Simulation summary

We ran PBE+rVV10L on tetragonal iron (space group I4/mmm) and found that its mean atomic volume is 11 Å3/atom. As measured, Fe (Im-3m) has a volume of 11.64 Å³/atom (10 K, diffraction).